formula, space group, case, experiment, functional, remark, result
V2Au, "C2/m, no. 12", "under uniaxial strain of -2.4% in the [001] direction, other dimensions fixed", -, PET-OMat-S (machine-learned potential), -, "energy relative to the unstrained cell 5.348 meV/atom; uniaxial stress, positive in tension -5.020 GPa"
ZrCoZn, "Cmcm, no. 63", uniaxially strained by -0.8% along [001], -, DFT (PBEsol), without LO-TO splitting, top optical phonon 261 cm-1
Sn3S3Se2Te, "P3m1, no. 156", -, -, HSE06+D3(BJ), -, calculated band gap 0.00 eV
Lu4Pd3PtBi4, "P-43m, no. 215", -, -, HSE06 hybrid DFT, -, bulk modulus 91 GPa
NiCu5Sn2, "Amm2, no. 38", cell parameters taken from AgCu5Sn2, -, DFT (PBEsol), -, electron-phonon coupling constant λ 0.472; electrons' mean free path at 300 K 6.558 nm
TiNbMo6, "P4/mmm, no. 123", -, -, PET-OMat-S (machine-learned potential), -, elastic constant C44 61.46 GPa; Poisson's ratio (Hill average) 0.344; longitudinal speed of sound in a polycrystal 5.923 km/s; transverse speed of sound in a polycrystal 2.885 km/s; elastic Debye temperature 382.8 K
CaCo2As2, P-3m1, -, -, DFT (PBEsol), -, lowest optical phonon at the zone centre (negative if imaginary) 102.1 cm⁻¹
ZrTiPbO2, Cmcm, -, -, SevenNet-l3i5 (machine-learned potential), doubtful: it relaxed to a cell whose proportions differ from the given one's by over 8%, lowest optical phonon at the zone centre (negative if imaginary) 51.76 cm⁻¹
silver plumbite, "C2/c, no. 15", -, volume = 17.34 Å³/atom (diffraction), r2SCAN meta-GGA, -, volume 17.7 Å³/atom
La3Zn2Ge, Cmmm, -, -, BEEF-vdW, -, density of states within about 0.2 eV of the Fermi level 0.938 states/eV per atom
ZrNb3C3, R3m, -, -, DFT (PBEsol), -, energy of formation -0.60 eV/atom
K2HfTeO6, "Fm-3m, no. 225", -, -, SevenNet-l3i5 (machine-learned potential), -, energy of formation -2.08 eV/atom
HfPtGa2, Cmcm, -, -, MACE-MPA-0 (machine-learned potential), -, energy of formation -0.72 eV/atom
Cd2I3Cl3, "C2, no. 5", +1% (001) biaxial strain, -, DFT (PBEsol), without LO-TO splitting, top optical phonon 260 cm-1
SnSi4C, "Imm2, no. 44", at a pressure of 12 GPa, -, HISS, -, volume 16.7 Å³/atom
CdSn3TeSSe2, "Amm2, no. 38", cell parameters taken from CdZn3TeSSe2, -, r2SCAN meta-GGA, without LO-TO splitting, top optical phonon 287 cm-1